orthorhombic La2Zn2GeIn [Amm2]; MACE-MPA-0 (machine-learned potential) (remark: doubtful: it relaxed to a cell whose proportions differ from the given one's by over 8%); maximum phonon frequency at Γ (simulation cell) 199.7 cm^-1
monoclinic NaLi2Nb3O6 [Cm]; Hartree-Fock; computed direct band gap 7.905 eV
Na2GeN2 [I4/mmm]; PBEsol; volume per atom 16.2 Å3/atom
tetragonal AuSn2In [I4/mmm], on the lattice of AuAg2In; mBEEF (remark: doubtful); Fermi-surface average of vF 14.70 10⁵ m/s
hexagonal boron phosphide [P-6m2], -1% uniaxial strain along [1-100]; r2SCAN+rVV10; computed direct band gap 0.943 eV; vs lab value: BP (F-43m): smallest direct gap 4.25 eV (film, photo- and electroreflectance)
monoclinic silver carbonate; r2SCAN; volume per atom 12.5 Å3/atom; vs lab value: volume 12.57 Å³/atom (diffraction)
orthorhombic RhAsTe [Pmn21]; LDA; electronic DOS in a window of about ±0.2 eV centered on the Fermi energy 0.129 states/eV per atom
antiperovskite Sc3BPb; PET-OMAD-S (machine-learned potential); G_Hill 68.40 GPa; polycrystalline Young's modulus (Hill) 159.7 GPa; elastic constant C11 191.8 GPa; elastic constant C12 24.18 GPa; elastic constant C44 59.70 GPa; isotropic Poisson ratio (VRH) 0.168
monoclinic CuAgB2S2Se2 [C2]; HSE06 (remark: doubtful: it includes the strain energy of another functional's geometry); alloy formation enthalpy from the I212121 parent compounds CuBSSe and AgBSSe 24.43 meV/atom
CdAl4As4Se [R3m]; PET-OMat-S (machine-learned potential) (remark: without LO-TO splitting); highest optical phonon frequency at Γ 378 cm^-1
Pt7Ni2 [P-31m], at 2.5 GPa; PBEsol+SOC; electronic DOS in a window of about ±0.2 eV centered on the Fermi energy 1.641 states/eV per atom; maximum site-projected spin moment 0.750 μ_B; maximum on-site orbital magnetic moment (absolute value) 0.121 μ_B
rhombohedral ScAlN2 [R-3m]; WC; volume per atom 9.8 Å3/atom
tetragonal MgHgS2 [I-42d]; PBEsol; Debye characteristic temperature from elastic data 212.6 K
tetragonal Zr2N2O [I4/mmm]; PBEsol (remark: without LO-TO splitting); highest optical phonon frequency at Γ 757 cm^-1
tetragonal TiAuGa2 [P4/mmm]; MACE-MPA-0 (machine-learned potential); volume per atom 16.1 Å3/atom
cubic Hf3TaO [Pm-3m]; HSE06; lowest optical-branch frequency at the BZ center (negative for an imaginary mode) 119.1 cm^-1
Cd3Sc3Sb3SeS2 [Cm]; PBEsol (remark: doubtful); hole eff. mass (directional harmonic avg.) 1.175 m_e
hexagonal RbCuTe [P63/mmc], on the lattice of KCuTe; HSE06; computed direct band gap 1.869 eV
cubic NaCu3TiS4 [P-43m]; r2SCAN; heat of formation -0.95 eV/atom
CdSiPBi [I212121]; PET-OMat-S (machine-learned potential); lowest optical-branch frequency at the BZ center (negative for an imaginary mode) 30.02 cm^-1
PbTa2O6 [P4/mmm], +2.25% uniaxial strain along [001]; r2SCAN; ε∞ (isotropic average) 5.502; directionally averaged long-wavelength refractive index 2.346; optical birefringence (extraordinary minus ordinary) -0.082
tetragonal LiLa2AuO2Te2 [P-4m2]; LDA; volume per atom 20.3 Å3/atom
cubic Sr4In6O12Te [I-43m]; r2SCAN; lowest optical-branch frequency at the BZ center (negative for an imaginary mode) 26.22 cm^-1
RhNiAs [F-43m]; vdW-DF3-opt1; volume per atom 14.5 Å3/atom; vs lab value: RhNiAs (P4/nmm): volume 12.93 Å³/atom (diffraction)
monoclinic TiRu2Al3 [Pm]; r2SCAN; heat of formation -0.52 eV/atom
trigonal BaSrSeSO8 [P3m1], -1% biaxial strain in the (10-10) plane; r2SCAN; lowest optical-branch frequency at the BZ center (negative for an imaginary mode) -63.45 cm^-1; ε∞ (isotropic average) 2.447; directionally averaged long-wavelength refractive index 1.564
ScCuTe2 [P-421m]; MACE-MPA-0 (machine-learned potential); G_Hill 23.61 GPa; polycrystalline Young's modulus (Hill) 60.57 GPa; elastic constant C11 67.18 GPa; elastic constant C12 36.16 GPa; elastic constant C13 36.06 GPa; elastic constant C33 66.79 GPa
tetragonal Y2ZrP3 [I4/mmm], -0.5% biaxial strain in the (001) plane; HSE06; electronic DOS in a window of about ±0.2 eV centered on the Fermi energy 0.225 states/eV per atom; energy difference ΔE with respect to the unstrained lattice 0.938 meV/atom; mean in-plane stress (negative in compression) -1.439 GPa
cubic ScHfRuCo [F-43m]; SOGGA; electronic DOS in a window of about ±0.2 eV centered on the Fermi energy 0.413 states/eV per atom; Fermi-surface average of vF 3.925 10⁵ m/s
hexagonal Zr2CuZn6 [P6/mmm]; PET-OMAD-S (machine-learned potential) (remark: without LO-TO splitting); highest optical phonon frequency at Γ 252 cm^-1
orthorhombic AgIn2Sn2 [Fmm2]; HISS; computed Eg 0.00 eV
orthorhombic CsLuScF7 [Amm2]; DD-r2SCANH; computed Eg 11.76 eV